Calculated properties

## Ir5W (space group Cmmm, no. 65)
SevenNet-0 (machine-learned potential) results
formation energy: -0.20 eV/atom

## CaO2Sr (space group R-3m, no. 166), 1/1 superlattice
RPA@r²SCAN results
formation energy: -3.11 eV/atom

## CGaOY (space group P63mc, no. 186)
LDA results
remark: doubtful: it includes the strain energy of another functional's geometry
formation energy: -1.50 eV/atom

## GeSbTi6 (space group Amm2, no. 38), 1/1 superlattice
PBEsol results
formation energy: -0.43 eV/atom

## GaOs4 (space group I4/m, no. 87)
optB86b-vdW results
remark: doubtful: it includes the strain energy of another functional's geometry
formation energy: 0.23 eV/atom

## NbRu2Ti (space group P4/mmm, no. 123)
PET-OMat-S (machine-learned potential) results
formation energy: -0.44 eV/atom

## O4SnV (space group P-421m, no. 113), 2/2 superlattice
RPA@r²SCAN results
formation energy: -2.14 eV/atom

## C3CdMg (space group P2/m, no. 10), 1/1 superlattice
r²SCAN results
formation energy: 0.49 eV/atom

## Pt3Ta2Zn3 (space group Pmc21, no. 26), 2/2 superlattice
HSE06 results
formation energy: -0.39 eV/atom

## CRu (space group P-6m2, no. 187)
MACE-MPA-0 (machine-learned potential) results
remark: doubtful: it relaxed to a cell whose proportions differ from the given one's by over 8%
formation energy: 0.51 eV/atom

## Ni2Pd2TiZr (space group Cmm2, no. 35), 2/2 superlattice
r²SCAN results
formation energy: -0.49 eV/atom

## SZr (space group P63/mmc, no. 194)
r²SCAN results
formation energy: -1.77 eV/atom

## Cr2Te4Ti (space group C2/m, no. 12)
vdW-DF2 results
remark: doubtful: it includes the strain energy of another functional's geometry
formation energy: -0.26 eV/atom

## CrMnP2 (space group Pmn21)
SevenNet-0 (machine-learned potential) results
formation energy: -0.65 eV/atom

## CsKGa2Pb2 (space group P4mm)
r²SCAN results
formation energy: -0.21 eV/atom

## Cu3Au-type Ni3Pt
PET-OMat-S (machine-learned potential) results
formation energy: -0.07 eV/atom

## alpha-PtO2 (space group P-3m1)
HSE06 results
remark: doubtful: it includes the strain energy of another functional's geometry
formation energy: -0.46 eV/atom
observed: PtO2 (phase not stated): formation enthalpy = -133.98 kJ/mol, or -0.46287 eV/atom (298 K)

## B2Ir3Sc (space group P6/mmm, no. 191)
mBEEF results
remark: doubtful: it includes the strain energy of another functional's geometry
formation energy: -0.65 eV/atom

## LaIrPdSb2 (space group P4/nmm)
WC results
remark: doubtful: it includes the strain energy of another functional's geometry
formation energy: -0.83 eV/atom

## AgCu (space group Cmmm, no. 65)
r²SCAN results
remark: doubtful: it includes the strain energy of another functional's geometry
formation energy: 0.09 eV/atom

## As2CdFr2Zn (space group P-6m2, no. 187), 1/1 superlattice
r²SCAN results
formation energy: -0.47 eV/atom

## Ni2BiSb (space group Amm2)
PET-OMat-S (machine-learned potential) results
formation energy: -0.01 eV/atom

## Cd2MgSe2Te (space group Imm2, no. 44)
HSE06 results
formation energy: -0.88 eV/atom

## HfInTi3Zr3 (space group P-6m2, no. 187), 1/1 superlattice
WC results
remark: doubtful: it includes the strain energy of another functional's geometry
formation energy: 0.00 eV/atom

## Ta5V5Ru2 (space group Pmma), 2 + 2 superlattice
PET-MAD-S 1.6 (machine-learned potential) results
formation energy: -0.16 eV/atom

## CuPtSc3 (space group P2/c, no. 13), 2/2 superlattice
r²SCAN results
formation energy: -0.64 eV/atom

## SbSc (space group P63/mmc, no. 194)
LAK results
remark: doubtful: it includes the strain energy of another functional's geometry
formation energy: -0.92 eV/atom
observed: SbSc (Fm-3m): formation enthalpy = -1.161 eV/atom (298 K, direct synthesis calorimetry)

## AgCu2Ir2Nb2Ru (space group Pmmm, no. 47), 2/2 superlattice
PET-MAD-S 1.6 (machine-learned potential) results
formation energy: -0.04 eV/atom

## TiCu2Al (space group P4/mmm)
r²SCAN results
formation energy: -0.24 eV/atom

## AuCsSSe (space group Pmc21, no. 26), 2/2 superlattice
MS1 results
remark: doubtful: it includes the strain energy of another functional's geometry
formation energy: -0.68 eV/atom

## AsS2SbSc4 (space group R-3m, no. 166), 1/1 superlattice
rMS-RPBEl results
remark: doubtful: it includes the strain energy of another functional's geometry
formation energy: -1.49 eV/atom

## Bi2Se3Sn2Te3 (space group P-1, no. 2), 2/2 superlattice
HSE06 results
remark: doubtful: it includes the strain energy of another functional's geometry
formation energy: -0.26 eV/atom